Simulation summary

Q: What does HSE06 give for rhombohedral W2Ba3O9 in R-3c?
A: The computed Eg (direct) is 5.18 eV, the ρ is 7.31 g/cm^3 and the energy above the convex hull of competing phases is 11 meV/atom.

Task: estimate the r²SCAN result for monoclinic Pd5Ni7 in C2/m.
Answer: E_form 0.1 eV atom⁻¹

Q: What does HSE06 give for monoclinic GdLi3Br6 in C2?
A: The computed Eg (direct) is 5.18 eV.

Q: What does r²SCAN+rVV10 give for tetragonal CuBiAg2Se4 in I-42m?
A: The bulk modulus K is 58 GPa.

Q: What does r²SCAN+rVV10 give for orthorhombic Sc3Te in Cmcm?
A: The mean atomic volume is 24 Å^3/atom.

Q: What does the study of adsorption in HSE06+D4 (starting from r²SCAN's structures) give for the (10-10) surface of Ti9C2O4 in P-3c1?
A: The HSE06+D4 adsorption energy of hydrogen is -1.22 eV.

Q: What does RPBE give for the (20-1) facet of monoclinic Sb2AsS2 in C2/m?
A: The ΔE_H (RPBE) is 1.01 eV.

Task: estimate the r²SCAN+rVV10 result for tetragonal barium molybdate.
Answer: self-trapped hole level depth 2.03 eV and energy gain upon hole self-trapping 0.626 eV

Task: estimate the RPBE result for the (112) surface of VNi5Cu2 in I4/mmm (no spin).
Answer: electron work function 4.5 eV

Task: estimate the r²SCAN+U result for MgIn11W12O48 in Amm2.
Answer: ρ 8.16 g/cm^3 and energy above the convex hull of competing phases 15 meV/atom

Task: estimate the BEEF-vdW, on RPBE's structures result for the (10-14) facet of rhombohedral TaHfC2 in R-3m.
Answer: H adsorption energy (BEEF-vdW) 0.15 eV

Task: estimate the a hybrid's calculation of manganese's light (HSE06 ΔSCF on r²SCAN+U's structure, scaled to measurement) result for orthorhombic RbCdCl3 (rubidium cadmium chloride) in Pnma.
Answer: Mn²⁺ emission energy 1.962 eV

Task: estimate the HSE06 result for orthorhombic CuErBaS3 in Cmcm.
Answer: mean atomic volume 23 Å^3/atom

Q: What does HSE06 give for tetragonal ordered Hf0.25Zr0.75O2 in I-42m?
A: The computed Eg (direct) is 5.88 eV and the computed electronic band gap Eg with SOC included is 5.83 eV.

Task: estimate the r²SCAN result for rhombohedral YEu in R3m.
Answer: E_form 0.0 eV atom⁻¹

Q: What does r²SCAN give for spinel magnesium ferrite?
A: The magnetic moment per atom is 0.0 Bohr magnetons per atom.
Experimentally, it has a saturation moment per atom of 0.157 μB (spinel).